formula & symmetry & system & method & remark & result & expt. \\
\hline
NaYNi2F8 & I422 & - & PBE+U & - & maximum local spin moment 1.840 μB & - \\
V2Co21C6 & Fm-3m & - & DFT (PBE) & - & maximum local spin moment 1.590 μB & - \\
CoF2 & P42/mnm & - & LDA (VWN)+U & - & maximum local spin moment 2.721 μB & ordered moment 2.57 μB (for Co, at a low temperature) \\
LuMn6Sn4Ge2 & P6/mmm & - & DFT (PBE) & - & maximum local spin moment 2.260 μB & - \\
Gd2AuSn4 & P-4m2 & in the unit cell of Gd2AuBi4 & PW91 & - & maximum local spin moment 7.144 μB & - \\
In2Mn2N3Cl3 & P-6m2 & in the unit cell of Y2Mn2N3Cl3 & HSE06 hybrid DFT & - & maximum local spin moment 4.063 μB & - \\
YFeGeO5 & P1 & - & r2SCAN meta-GGA & - & maximum local spin moment 3.930 μB & - \\
tetragonal Sr2NiMoO6 & - & +3% uniaxial deformation along [100], cell otherwise fixed & DFT (PBEsol) & - & maximum local spin moment 1.552 μB & unstrained Sr2NiMoO6 (I4/m): ordered moment 1.88 μB (for Ni, 20 K, neutron powder diffraction) \\
CrFeCo4Ge2 & R-3m & -2% biaxial strain in the (0001) plane & DFT (PBEsol) & - & maximum local spin moment 2.790 μB; average in-plane stress (tensile positive) -9.672 GPa & - \\
CdZnMn4O8 & F222 & +3% biaxial strain in the (001) plane & LDA+U & - & maximum local spin moment 3.811 μB & - \\
Li2CoCl4 & Cmmm & +1.5% uniaxial deformation along [010], cell otherwise fixed & DFT (PBE) & - & maximum local spin moment 2.446 μB & unstrained Li2CoCl4 (Cmmm): ordered moment 2.1 μB (for Co, 1.5 K, zero-field neutron powder diffraction) \\
Pb2FeTaO6 & Fm-3m & +3% uniaxial strain along [111] & vdW-DF-C09 & not the ground state & maximum local spin moment 3.972 μB & unstrained Pb2FeTaO6 (alloy, R3m): ordered moment 3.08 μB (for Fe, 10 K, neutron powder diffraction) \\
CuMn2AsSe4 & Cm & -2% biaxial strain in the (001) plane & DFT (PBEsol) & - & maximum local spin moment 3.854 μB; E(ε) − E(0) 3.303 meV atom⁻¹; average in-plane stress (tensile positive) -1.095 GPa & - \\
YTiAl2O6 & I-42m & in the unit cell of YLuAl2O6 & DFT (PBE) & - & maximum local spin moment 0.875 μB & - \\
MnV2O6 & C2/m & - & DFT (PBEsol) & doubtful & maximum local spin moment 3.637 μB & - \\
MnSe & P63/mmc & under biaxial strain of +1.5% in the (10-10) plane, other dimensions fixed & rSCAN & - & maximum local spin moment 4.124 μB & - \\